Relaxed structures from a DFT study of In on Ta's site in LiTaO3 (R3c)

They can include metastable forms and reference structures, such as a clean host or a free molecule. Learned potentials proposed many of the starting structures, and made any amorphous part.

A periodic cell (InLi16O48Ta15, charge +2), relaxed in r2SCAN with forces of up to 0.37 eV/Å left:
80
Lattice="5.1374 -8.8982 0 -5.1374 -8.8982 0 -5.1374 -2.9661 -9.201" pbc="T T T"
Li -7.684 -16.268 -9.196
Ta -5.109 -14.846 -8.515
Ta -7.706 -10.353 -8.467
Ta -2.596 -10.391 -8.474
Ta -5.129 -5.929 -8.507
O -6.777 -15.08 -7.597
O -4.548 -13.258 -7.571
O -1.804 -11.844 -7.597
O -7.018 -8.793 -7.558
O -4.45 -4.388 -7.601
O -4.187 -19.308 -7.538
O -4.105 -16.095 -7.493
O -1.625 -14.991 -7.541
O -4.264 -10.528 -7.524
O -1.91 -8.891 -7.483
O -4.122 -7.241 -7.521
O -6.771 -11.68 -7.421
Li -7.69 -13.404 -7.298
Li -2.705 -13.437 -7.001
Li -5.131 -8.828 -6.892
Li -5.108 -17.729 -6.82
In -0.135 -11.772 -6.425
Ta -2.503 -16.315 -6.217
Ta -5.071 -11.799 -6.229
Ta -2.54 -7.411 -6.229
O -3.008 -14.675 -5.258
O -6.005 -7.648 -5.252
O -3.166 -5.752 -5.308
O -3.546 -17.538 -5.203
O -6.014 -13.229 -5.218
O -3.433 -12.074 -5.244
O -5.758 -10.344 -5.194
O -0.658 -10.243 -5.163
O -3.537 -8.683 -5.197
O -0.91 -7.541 -5.24
O -0.603 -13.231 -4.86
Li -4.904 -14.953 -4.643
Li -2.519 -10.37 -4.561
Li -4.982 -6.142 -4.632
Li -2.479 -19.031 -4.426
O 0.389 -12.588 -3.955
Ta -2.266 -4.607 -3.95
Ta -5.1 -8.905 -3.89
Ta -0.058 -8.902 -3.917
Ta -2.639 -13.335 -3.799
O 0.953 -13.595 -3.066
O -2.052 -2.923 -3.097
O 0.639 -7.29 -2.957
O -1.627 -18.002 -2.943
O -4.269 -13.521 -2.925
O -1.953 -11.78 -2.923
O -4.132 -10.209 -2.903
O 1.017 -10.149 -2.929
O -1.659 -9.051 -2.884
O -4.514 -7.318 -2.943
O -1.615 -14.645 -2.819
O -1.589 -5.857 -2.844
Li 2.511 -7.457 -2.363
Li -0.087 -11.664 -2.165
Li -2.617 -7.445 -2.185
Li -0.023 -2.939 -2.211
Ta -2.574 -10.356 -1.587
Ta 2.546 -10.357 -1.608
Ta -0.075 -14.922 -1.519
Ta 0.057 -5.997 -1.524
O -0.608 -13.304 -0.65
O 1.563 -11.704 -0.663
O 1.903 -8.824 -0.678
O -3.478 -6.12 -0.691
O -0.616 -4.414 -0.651
O -0.921 -1.737 -0.713
O -3.555 -11.691 -0.624
O -0.918 -10.593 -0.643
O -3.196 -8.824 -0.599
O -0.954 -7.278 -0.577
O 1.707 -6.115 -0.614
O -0.969 -16.228 -0.549
Li -5.104 -8.999 -0.115
Li -0.003 -8.942 -0.038
Li -2.524 -4.448 -0.036

A periodic cell (InLi38O114Ta37, charge +2), relaxed in r2SCAN:
190
Lattice="7.706 10.3812 4.6005 12.8434 -1.483 -4.6005 -5.1374 11.8642 -4.6005" pbc="T T T"
O 5.912 10.404 -7.63
O 8.638 11.803 -7.558
O 8.413 8.939 -7.54
Li 5.003 8.81 -6.997
Li 7.701 13.377 -6.823
In 7.548 10.468 -6.413
Ta 10.302 5.917 -6.203
Ta 2.602 10.386 -6.172
Ta 10.264 14.809 -6.142
O 9.657 7.576 -5.268
O 12.2 3.016 -5.202
O 9.276 4.667 -5.182
O 6.804 5.695 -5.212
O 11.923 5.742 -5.193
O 4.622 7.521 -5.213
O 11.906 9.028 -5.213
O 1.61 9.058 -5.19
O 4.293 10.141 -5.229
O -0.919 10.164 -5.214
O 1.945 11.898 -5.194
O 12.191 11.911 -5.2
O 4.142 13.496 -5.185
O 9.276 13.503 -5.182
O 11.92 14.626 -5.19
O 6.786 14.653 -5.204
O 9.632 16.365 -5.198
O 11.846 17.955 -5.184
O 7.02 11.962 -5.126
O 7.095 9.004 -4.832
Li 10.269 2.977 -4.564
Li 7.85 7.173 -4.591
Li 12.987 7.307 -4.591
Li 2.574 7.38 -4.577
Li 0.023 11.827 -4.625
Li 12.856 16.319 -4.561
Li 5.152 11.843 -4.524
Li 7.712 16.298 -4.524
Li 10.369 12.08 -4.382
Ta 10.234 0.006 -3.893
Ta 7.691 4.408 -3.851
Ta 10.558 8.725 -3.931
Ta 0.038 8.87 -3.893
O 8.068 9.65 -3.937
Ta 7.641 13.31 -3.88
Ta -2.566 13.375 -3.866
Ta 2.6 13.355 -3.884
Ta 12.871 13.353 -3.868
Ta 15.42 17.812 -3.864
Ta 12.823 4.427 -3.844
Ta 5.046 8.891 -3.783
Ta 10.272 17.758 -3.845
O 10.791 10.401 -3.053
O 8.634 8.653 -3.047
O 8.578 -0.19 -2.923
O 5.763 1.53 -2.924
O 10.911 1.494 -2.886
O 3.578 3.127 -2.908
O 8.71 3.109 -2.904
O 13.837 3.126 -2.884
O 6.056 4.249 -2.89
O 11.174 4.227 -2.907
O 3.21 5.994 -2.917
O 8.317 6.008 -2.927
O 13.487 5.972 -2.901
O 11.263 7.454 -2.857
O 1.005 7.561 -2.888
O -1.625 8.658 -2.943
O 3.438 8.707 -2.887
O 13.72 8.664 -2.923
O 0.62 10.444 -2.927
O 5.72 10.433 -2.876
O 16.032 10.429 -2.909
O 3.535 12.024 -2.878
O 13.846 12.019 -2.908
O 8.712 12.069 -2.879
O 11.212 13.118 -2.908
O 0.905 13.168 -2.914
O 6.023 13.159 -2.858
O 16.323 13.154 -2.889
O -1.9 14.908 -2.914
O 3.205 14.886 -2.912
O 8.328 14.899 -2.913
O 13.504 14.888 -2.901
O 0.981 16.472 -2.877
O 6.112 16.489 -2.892
O 11.289 16.476 -2.871
O 16.42 16.487 -2.892
O 3.474 17.593 -2.914
O 8.621 17.589 -2.91
O 13.781 17.603 -2.892
O 10.884 19.324 -2.909
O 6.084 7.576 -2.825
O -1.628 12.023 -2.843
Li -2.537 10.31 -2.678
Li 7.68 1.477 -2.261
Li 0.001 5.912 -2.251
Li 10.258 14.815 -2.262
Li 7.7 19.261 -2.255
Li 5.084 5.892 -2.232
Li 10.211 5.867 -2.183
Li 15.414 5.914 -2.238
Li 2.525 10.381 -2.209
Li 12.854 10.377 -2.223
Li 5.124 14.847 -2.232
Li 15.428 14.841 -2.241
Li -0.004 14.867 -2.246
Li 7.598 10.556 -2.131
Ta -0.003 2.96 -1.561
Ta 5.128 2.959 -1.554
Ta 10.284 2.953 -1.561
Ta 17.96 7.417 -1.559
Ta 0.046 11.937 -1.64
Ta 10.255 11.855 -1.557
Ta 15.4 11.858 -1.565
Ta 2.573 16.328 -1.555
Ta 7.713 16.272 -1.581
Ta 12.874 16.29 -1.563
Ta 5.146 20.762 -1.579
Ta 7.606 7.318 -1.503
Ta 2.551 7.369 -1.533
Ta 12.91 7.382 -1.51
Ta 5.096 11.879 -1.539
O 9.335 7.213 -0.669
O 17.292 8.972 -0.678
O 11.922 11.6 -0.659
O 1.948 0.048 -0.61
O 4.157 1.626 -0.599
O 6.79 2.744 -0.617
O 1.667 2.763 -0.64
O 4.483 4.49 -0.597
O 9.622 4.496 -0.623
O 6.705 6.018 -0.554
O 1.556 6.068 -0.586
O 11.855 6.082 -0.588
O 4.219 7.182 -0.613
O 14.534 7.216 -0.592
O 1.939 8.932 -0.609
O 7.062 8.928 -0.626
O 12.2 8.921 -0.621
O 4.11 10.542 -0.579
O 9.251 10.517 -0.634
O 14.403 10.53 -0.608
O 19.537 10.545 -0.609
O 1.627 11.646 -0.613
O 6.766 11.645 -0.614
O 17.051 11.676 -0.624
O 4.457 13.401 -0.57
O 9.644 13.372 -0.592
O 14.762 13.393 -0.592
O 1.567 14.986 -0.606
O 6.686 14.994 -0.591
O 11.85 15.008 -0.593
O 4.214 16.111 -0.597
O 9.36 16.085 -0.611
O 1.927 17.847 -0.6
O 7.095 17.849 -0.625
O 4.145 19.445 -0.605
O 1.643 20.547 -0.629
Li 10.271 8.88 0.032
Li 12.821 13.32 0.048
Li 5.169 17.812 0.012
Li 2.558 4.43 0.063
Li 7.712 4.403 0.09
Li 5.118 8.888 0.061
Li 15.418 8.902 0.065
Li 2.552 13.341 0.069
Li 7.689 13.341 0.051
Ta 10.266 5.928 0.732
Ta 2.556 10.372 0.749
Ta 7.696 10.366 0.744
Ta 12.847 10.364 0.74
Ta 5.121 14.821 0.745
Ta 10.268 14.828 0.742
Ta 5.088 5.913 0.784
O 3.453 5.737 1.713
O 5.758 7.457 1.685
O 10.906 7.469 1.667
O 3.545 9.041 1.696
O 8.693 9.054 1.702
O 13.839 9.054 1.72
O 6.046 10.158 1.676
O 11.186 10.174 1.675
O 8.337 11.903 1.69
O 6.135 13.511 1.697
O 8.623 14.622 1.688
O 5.779 16.362 1.723
Li 5.12 11.853 2.329
Li 10.27 11.862 2.344
Li 7.681 7.419 2.358
Li 7.722 10.36 4.477

A periodic cell (InLi16O48Ta15, charge +1, atomic moments summing to 0.9 μB), relaxed in r2SCAN with forces of up to 0.62 eV/Å left:
80
Lattice="5.1374 -8.8982 0 -5.1374 -8.8982 0 -5.1374 -2.9661 -9.201" pbc="T T T"
Li -2.66 -16.372 -9.119
Li -7.69 -16.19 -9.139
Li -5.133 -11.849 -9.108
Ta -5.284 -6.124 -8.655
Ta -2.592 -10.237 -8.624
Ta -5.101 -14.829 -8.445
Ta -7.711 -10.398 -8.408
O -0.387 -12.601 -8.125
O -1.586 -12.028 -7.643
O -4.114 -16.175 -7.502
O -6.761 -15.03 -7.497
O -1.659 -15.037 -7.496
O -4.436 -13.332 -7.473
O -6.62 -11.702 -7.498
O -4.073 -10.657 -7.492
O -1.9 -8.856 -7.508
O -7.016 -8.845 -7.485
O -4.144 -7.165 -7.511
O -4.144 -19.427 -7.41
Li -5.125 -17.803 -6.895
Li -5.102 -8.91 -6.859
Li -2.558 -13.481 -6.688
Li -7.438 -13.312 -6.679
Ta -5.058 -11.888 -6.151
Ta -2.555 -7.387 -6.168
Ta -2.567 -16.344 -6.148
In 0.047 -11.771 -5.966
O -3.58 -17.662 -5.195
O -3.212 -14.815 -5.176
O -6.051 -13.221 -5.19
O -3.442 -12.072 -5.158
O -5.717 -10.345 -5.209
O -0.849 -10.163 -5.151
O -3.574 -8.714 -5.227
O -6.058 -7.617 -5.177
O -0.921 -7.539 -5.172
O -3.223 -5.876 -5.221
O -3.25 -3.232 -5.238
O -1.027 -13.301 -5.143
Li -7.643 -10.403 -4.666
Li -5.086 -14.808 -4.619
Li 0.007 -14.833 -4.569
Li -2.64 -10.368 -4.53
Ta -2.491 -13.368 -3.853
Ta -5.119 -8.885 -3.89
Ta -0.074 -8.932 -3.93
Ta -2.572 -4.43 -3.885
O 0.972 -10.276 -2.957
O -1.625 -18.029 -2.919
O -4.204 -13.556 -2.87
O 0.931 -13.556 -2.896
O -4.101 -10.178 -2.874
O -4.49 -7.386 -2.864
O 0.708 -7.397 -2.896
O -1.555 -5.825 -2.916
O -1.902 -2.942 -2.905
O -1.562 -14.701 -2.835
O -1.932 -11.826 -2.822
O -1.626 -9.055 -2.807
Li -5.116 -11.833 -2.515
Li -2.518 -16.353 -2.416
Li -0.025 -11.894 -2.205
Li -2.588 -7.414 -2.172
Ta 2.472 -10.398 -1.651
Ta -0.022 -6.053 -1.734
Ta 0.033 -14.807 -1.555
Ta -2.517 -10.357 -1.534
O -0.939 -1.818 -0.772
Li -5.103 -8.921 -0.719
O -0.96 -16.176 -0.583
O -0.635 -13.299 -0.586
O 1.554 -11.726 -0.621
O -0.886 -10.579 -0.568
O 1.965 -8.854 -0.643
O -3.18 -8.821 -0.581
O -0.959 -7.247 -0.588
O -3.474 -6.15 -0.585
O 1.649 -6.082 -0.579
O -0.714 -4.492 -0.59
O -3.594 -11.559 -0.437

A periodic cell (InLi16O48Ta15, charge +2), relaxed in HSE06 with forces of up to 0.21 eV/Å left:
80
Lattice="5.1374 -8.8982 0 -5.1374 -8.8982 0 -5.1374 -2.9661 -9.201" pbc="T T T"
Ta -5.111 -14.847 -8.511
Ta -7.707 -10.357 -8.458
Ta -2.599 -10.39 -8.475
Ta -5.129 -5.933 -8.506
O -6.771 -15.085 -7.599
O -4.562 -13.261 -7.568
O -1.81 -11.833 -7.594
O -7.032 -8.796 -7.55
O -4.464 -4.395 -7.607
O -4.183 -19.32 -7.538
O -4.102 -16.079 -7.489
O -1.619 -15.001 -7.539
O -4.26 -10.541 -7.521
O -1.929 -8.893 -7.479
O -4.119 -7.228 -7.516
O -6.77 -11.671 -7.415
Li -7.696 -13.412 -7.328
Li -2.714 -13.443 -7.019
Li -5.134 -8.83 -6.9
Li -5.103 -17.732 -6.833
In -0.145 -11.774 -6.43
Ta -2.502 -16.314 -6.214
Ta -5.07 -11.805 -6.224
Ta -2.536 -7.411 -6.232
O -2.996 -14.678 -5.25
O -3.147 -5.755 -5.308
O -3.546 -17.52 -5.197
O -6.018 -13.213 -5.201
O -3.44 -12.086 -5.245
O -5.74 -10.344 -5.192
O -0.637 -10.243 -5.16
O -3.541 -8.661 -5.193
O -6.012 -7.651 -5.248
O -0.916 -7.546 -5.237
O -0.559 -13.201 -4.818
Li -4.901 -14.961 -4.657
Li -2.516 -10.375 -4.573
Li -4.976 -6.146 -4.648
Li -2.47 -19.017 -4.43
O 0.383 -12.606 -3.935
Ta -5.1 -8.904 -3.888
Ta -0.058 -8.902 -3.921
Ta -2.265 -4.606 -3.949
Ta -2.642 -13.343 -3.792
O 0.938 -13.601 -3.104
O -2.078 -2.929 -3.092
O 0.626 -7.287 -2.952
O -1.618 -18.011 -2.942
O -4.256 -13.529 -2.917
O -1.968 -11.783 -2.922
O -4.128 -10.189 -2.897
O 1.022 -10.122 -2.921
O -1.649 -9.063 -2.884
O -4.527 -7.318 -2.94
O -1.619 -14.635 -2.81
O -1.587 -5.843 -2.836
Li 2.506 -7.464 -2.382
Li -0.093 -11.653 -2.184
Li -2.62 -7.452 -2.194
Li -0.018 -2.939 -2.218
Ta -2.573 -10.36 -1.584
Ta 2.545 -10.356 -1.605
Ta -0.076 -14.922 -1.515
Ta 0.059 -6.002 -1.52
O 1.559 -11.691 -0.659
O 1.918 -8.827 -0.673
O -3.486 -6.131 -0.688
O -0.93 -1.747 -0.713
O -0.591 -13.306 -0.646
O -3.557 -11.677 -0.621
O -0.924 -10.599 -0.641
O -3.18 -8.827 -0.598
O -0.956 -7.267 -0.567
O 1.698 -6.125 -0.608
O -0.604 -4.416 -0.649
O -0.971 -16.211 -0.547
Li -5.101 -9.004 -0.13
Li -0.002 -8.95 -0.051
Li -2.544 -13.299 -0.008
Li -2.527 -4.454 -0.05

A periodic cell (InLi16O48Ta15, charge +2), relaxed in DD-RSH-CAM with forces of up to 0.21 eV/Å left:
80
Lattice="5.1374 -8.8982 0 -5.1374 -8.8982 0 -5.1374 -2.9661 -9.201" pbc="T T T"
Ta -5.11 -14.846 -8.514
Ta -7.706 -10.356 -8.458
Ta -2.604 -10.395 -8.47
Ta -5.131 -5.932 -8.506
O -6.764 -15.095 -7.599
O -4.578 -13.267 -7.563
O -1.807 -11.819 -7.588
O -4.478 -4.397 -7.608
O -4.171 -19.337 -7.537
O -4.095 -16.061 -7.487
O -1.609 -15.011 -7.536
O -4.253 -10.557 -7.513
O -1.947 -8.894 -7.477
O -7.051 -8.797 -7.544
O -4.112 -7.208 -7.514
Li -7.699 -13.412 -7.355
O -6.762 -11.659 -7.416
Li -2.718 -13.44 -7.038
Li -5.134 -8.827 -6.912
Li -5.095 -17.738 -6.842
In -0.15 -11.775 -6.43
Ta -2.5 -16.307 -6.215
Ta -5.069 -11.808 -6.223
Ta -2.535 -7.411 -6.231
O -3.126 -5.76 -5.296
O -3.551 -17.498 -5.196
O -2.982 -14.678 -5.244
O -6.033 -13.192 -5.186
O -3.453 -12.103 -5.237
O -5.719 -10.344 -5.189
O -0.621 -10.243 -5.156
O -3.547 -8.641 -5.191
O -6.023 -7.661 -5.248
O -0.924 -7.558 -5.237
O -0.557 -13.188 -4.807
Li -4.9 -14.971 -4.664
Li -4.974 -6.144 -4.659
Li -2.51 -10.378 -4.58
Li -2.461 -18.999 -4.428
O 0.369 -12.622 -3.92
Ta -5.095 -8.899 -3.895
Ta -0.057 -8.901 -3.922
Ta -2.264 -4.611 -3.937
Ta -2.643 -13.347 -3.788
O 0.933 -13.619 -3.126
O -2.1 -2.94 -3.085
O -1.606 -18.029 -2.946
O -4.244 -13.543 -2.909
O -1.986 -11.786 -2.922
O -4.119 -10.165 -2.894
O 1.031 -10.104 -2.923
O -1.635 -9.076 -2.882
O -4.549 -7.319 -2.937
O 0.611 -7.287 -2.949
O -1.621 -14.621 -2.798
O -1.581 -5.828 -2.827
Li 2.501 -7.47 -2.395
Li -0.098 -11.642 -2.199
Li -2.62 -7.454 -2.196
Li -0.006 -2.935 -2.212
Ta -2.57 -10.357 -1.589
Ta 2.544 -10.358 -1.609
Ta -0.079 -14.927 -1.515
Ta 0.057 -6.006 -1.516
O 1.552 -11.672 -0.658
O 1.935 -8.832 -0.674
O -3.499 -6.148 -0.688
O -0.94 -1.759 -0.714
O -0.572 -13.312 -0.643
O -3.563 -11.658 -0.621
O -0.932 -10.614 -0.643
O -3.161 -8.832 -0.596
O -0.961 -7.251 -0.564
O 1.685 -6.142 -0.6
O -0.586 -4.418 -0.645
O -0.979 -16.196 -0.54
Li -5.098 -9.007 -0.144
Li -0.002 -8.953 -0.064
Li -2.525 -4.457 -0.06
Li -2.546 -13.295 -0.018
